Simulation summary

orthorhombic TiAl (titanium monoaluminide) [Pmma, orthorhombic] by mBEEF (remark: doubtful: it includes the strain energy of another functional's geometry) → energy of formation -0.34 eV/atom; vs measured: TiAl (P4/mmm): formation enthalpy = -80.2 kJ/mol
tetragonal Hf<sub>2</sub>NbGe<sub>2</sub> [P4/mbm, tetragonal] by DFT-PBEsol → energy of formation -0.75 eV/atom
hexagonal GdAgGe [P-62m, hexagonal] by DFT-PBEsol → energy of formation -0.71 eV/atom
Ta5MoSi8 [Amm2] by MACE-MPA-0 (machine-learned potential) → energy of formation -0.35 eV/atom